compound  space group  functional  result  observed
Ce4TiO4Te4  C2/m, No. 12  r2SCAN  saturation magnetic polarisation Js 0.15 T; P(EF) 100 %  -
Co9Si4B2  I-42m, No. 121  r2SCAN  saturation magnetic polarisation Js 0.50 T; P(EF) 17 %  -
La2NiPdN  P4/mmm  r2SCAN  saturation magnetic polarisation Js 0.048 T; P(EF) -12 %  -
KNpH2F8  P-1, No. 2  r²SCAN+rVV10  saturation magnetic polarisation Js 0.14 T  -
NpBrCl4  P-1  r²SCAN+rVV10  saturation magnetic polarisation Js 0.13 T  -
MnW3(PO4)6  R3, No. 146  r²SCAN+U  saturation magnetic polarisation Js 0.17 T  -
K4CuMg3F12  I4/mmm, No. 139  r²SCAN+U  saturation magnetic polarisation Js 0.046 T  -
EuCd2As2  P-3m1  r²SCAN+rVV10  saturation magnetic polarisation Js 0.66 T; P(EF) 61 %  saturation moment per atom 1.4 μB (trigonal layered, 4 K, magnetometry)